Calculated properties

GGA-PBEsol gives tetragonal ZrBaO2Se (space group #123) a V/N of 19.3 Å³/atom. MACE-MPA-0 (machine-learned potential) gives PbRuO4 (space group P-421m) (-3% biaxial strain in the (100) plane) a V/N of 12.7 Å³/atom. GGA-PBEsol gives trigonal Ga5BAs6 (space group #156) (biaxial ε∥ = +1.5%, (10-10) plane) a V/N of 21.9 Å³/atom. PET-OMat-S (machine-learned potential) gives cubic Ge2Si (space group #225) a V/N of 19.4 Å³/atom. GGA-PBEsol predicts that thortveitite-type indium germanate (space group #12) (-1% uniaxial deformation along [010]) has a V/N of 13.0 Å³/atom. When unstrained In2Ge2O7 (C2/m) is measured, the volume is 12.54 Å³/atom (diffraction). GGA-PBE predicts that Ni8CN (space group P4/mmm) (no spin) has a V/N of 10.4 Å³/atom. GGA-PBE gives tetragonal SnRbBr2I (space group #123) a V/N of 43.3 Å³/atom. revPBE gives monoclinic Sn2Cu3Ag3 (space group #6) (biaxial ε∥ = +3%, (001) plane) a V/N of 18.4 Å³/atom.